Simulation summary

[MACE-MPA-0 (machine-learned potential)] CdSnO3 (R32, No. 155): VRH shear modulus G = 47.27 GPa, polycrystalline Young's modulus (Hill) = 127.3 GPa, C11 = 225.0 GPa, C12 = 132.7 GPa, C13 = 90.05 GPa, C33 = 186.4 GPa
[EDIP (force field)] Si (Ia-3, No. 206): VRH shear modulus G = 14.01 GPa, polycrystalline Young's modulus (Hill) = 40.47 GPa, C11 = 135.4 GPa, C12 = 114.7 GPa, C44 = 17.16 GPa, Poisson's ratio (Hill) = 0.445 [measured: Si (Fd-3m): shear modulus = 66.2 GPa, Young's modulus = 160 GPa (298 K), Poisson's ratio = 0.23 (substrate)]
[WC] B3 AlP: VRH shear modulus G = 45.73 GPa, polycrystalline Young's modulus (Hill) = 116.8 GPa, energy relative to wurtzite = -3.57 meV per atom, Poisson's ratio (Hill) = 0.277, Vickers hardness (empirical model) = 6.905 GPa [measured: Knoop hardness = 500 kgf/mm² (zincblende)]
[r²SCAN] spinel ZnIn2O4 (Fd-3m): VRH shear modulus G = 64.35 GPa, polycrystalline Young's modulus (Hill) = 169.8 GPa, C11 = 224.1 GPa, C12 = 123.5 GPa, C44 = 75.89 GPa
[GGA-PBE] zinc-blende SiGe: VRH shear modulus G = 55.32 GPa, polycrystalline Young's modulus (Hill) = 133.1 GPa, energy per atom referenced to the P3m1 structure = 6.02 meV per atom
[SevenNet-0+D3(BJ) (machine-learned potential)] monoclinic H2CdO2: VRH shear modulus G = 20.94 GPa, polycrystalline Young's modulus (Hill) = 56.30 GPa, energy per atom referenced to the P-3m1 structure = -22.94 meV per atom
[MACE-MPA-0 (machine-learned potential)] Heusler Co2MnSb (Fm-3m, No. 225): VRH shear modulus G = 55.83 GPa, polycrystalline Young's modulus (Hill) = 150.5 GPa, C11 = 197.1 GPa, C12 = 148.8 GPa, C44 = 96.83 GPa, Poisson's ratio (Hill) = 0.348
[GGA-PBE] zinc-blende GaSb (F-43m, No. 216): VRH shear modulus G = 28.90 GPa, polycrystalline Young's modulus (Hill) = 71.60 GPa, C11 = 73.35 GPa, C12 = 31.81 GPa, C44 = 36.06 GPa, Poisson's ratio (Hill) = 0.239 [measured: shear modulus = 34.2 GPa (isotropic average of measured elastic constants), Young's modulus = 76 GPa (sphalerite), C11 = 88.39 GPa (298 K, ultrasonic wave velocities), C12 = 40.3 GPa (cubic), C44 = 43.2 GPa (cubic), Poisson's ratio = 0.3 (sphalerite)]
[SevenNet-l3i5 (machine-learned potential)] CoRu2Ni (Cm, No. 8): VRH shear modulus G = 67.60 GPa, polycrystalline Young's modulus (Hill) = 184.4 GPa, Poisson's ratio (Hill) = 0.364, speed of sound (longitudinal, polycrystalline) = 5.423 km/s, transverse sound velocity vt of the polycrystalline aggregate = 2.506 km/s, θD from the mean sound velocity = 363.8 K
[TPSS] fluorite-type BaCl2: VRH shear modulus G = 12.43 GPa, polycrystalline Young's modulus (Hill) = 32.69 GPa, C11 = 51.64 GPa, C12 = 18.42 GPa, C44 = 10.22 GPa
[SevenNet-0 (machine-learned potential)] Na3Cl2Br (P-6m2, No. 187): VRH shear modulus G = 9.48 GPa, polycrystalline Young's modulus (Hill) = 24.76 GPa, C11 = 35.99 GPa, C12 = 14.67 GPa, C13 = 10.23 GPa, C33 = 49.90 GPa
[PBE+D3(BJ)] InGaSeTe (P-6m2, No. 187): VRH shear modulus G = 14.65 GPa, polycrystalline Young's modulus (Hill) = 37.29 GPa, C11 = 63.21 GPa, C12 = 19.02 GPa, C13 = 13.38 GPa, C33 = 37.67 GPa
[SevenNet-l3i5 (machine-learned potential)] AuCoIn (P6_3/mmc, No. 194): VRH shear modulus G = 11.64 GPa, polycrystalline Young's modulus (Hill) = 33.90 GPa, C11 = 152.9 GPa, C12 = 138.2 GPa, C13 = 80.59 GPa, C33 = 257.0 GPa
[SevenNet-l3i5 (machine-learned potential)] MoRuSi (F-43m): VRH shear modulus G = 22.12 GPa, polycrystalline Young's modulus (Hill) = 64.06 GPa, C11 = 218.8 GPa, C12 = 198.7 GPa, C44 = 37.16 GPa, Poisson's ratio (Hill) = 0.448
[GGA-PBE] LiCdF3 (Pm-3m): VRH shear modulus G = 40.26 GPa, polycrystalline Young's modulus (Hill) = 104.7 GPa, C11 = 160.9 GPa, C12 = 50.35 GPa, C44 = 32.50 GPa
[PET-OMAD-S (machine-learned potential)] Hf3Si3N8 (R-3m, No. 166): VRH shear modulus G = 145.5 GPa, polycrystalline Young's modulus (Hill) = 364.2 GPa, C11 = 448.2 GPa, C12 = 145.1 GPa, C13 = 126.0 GPa, C33 = 509.8 GPa
[GGA-PBE] InGaAl2N4 (P-4m2, No. 115): VRH shear modulus G = 91.78 GPa, polycrystalline Young's modulus (Hill) = 232.9 GPa, C11 = 324.6 GPa, C12 = 48.55 GPa, C13 = 131.9 GPa
[CHGNet 0.3.0 (machine-learned potential)] CrN (I4/mmm, No. 139): VRH shear modulus G = 40.21 GPa, polycrystalline Young's modulus (Hill) = 111.2 GPa, Poisson's ratio (Hill) = 0.383, speed of sound (longitudinal, polycrystalline) = 5.899 km/s, transverse sound velocity vt of the polycrystalline aggregate = 2.570 km/s, θD from the mean sound velocity = 415.4 K [measured: CrN (Fm-3m): Young's modulus = 400 GPa (298 K), Poisson's ratio = 0.22 (film)]
[MACE-MPA-0 (machine-learned potential)] defect chalcopyrite CdIn2Te4: VRH shear modulus G = 12.70 GPa, polycrystalline Young's modulus (Hill) = 32.56 GPa, C11 = 33.80 GPa, C12 = 18.57 GPa, C13 = 20.89 GPa, C33 = 36.88 GPa
[GGA-PBEsol] GaAlAs2 (P3m1, No. 156): VRH shear modulus G = 40.07 GPa, polycrystalline Young's modulus (Hill) = 101.1 GPa, C11 = 130.0 GPa, C12 = 47.46 GPa, C13 = 32.86 GPa
[GGA-PBEsol] In5PAs3Sb (R3m): VRH shear modulus G = 24.55 GPa, polycrystalline Young's modulus (Hill) = 63.95 GPa, C11 = 90.65 GPa, C12 = 38.68 GPa, C13 = 31.64 GPa, C33 = 100.0 GPa
[PET-OMAD-S (machine-learned potential)] LiPtInGa (F-43m, No. 216): VRH shear modulus G = 18.48 GPa, polycrystalline Young's modulus (Hill) = 52.31 GPa, C11 = 108.3 GPa, C12 = 99.60 GPa, C44 = 42.89 GPa, Poisson's ratio (Hill) = 0.415
[PET-OMAD-S (machine-learned potential)] NiAs-type RhTe: VRH shear modulus G = 36.71 GPa, polycrystalline Young's modulus (Hill) = 101.0 GPa, C11 = 179.6 GPa, C12 = 115.4 GPa, C13 = 103.0 GPa, C33 = 210.2 GPa
[SevenNet-0 (machine-learned potential)] TiSnSi2O8 (Immm): VRH shear modulus G = 127.7 GPa, polycrystalline Young's modulus (Hill) = 323.6 GPa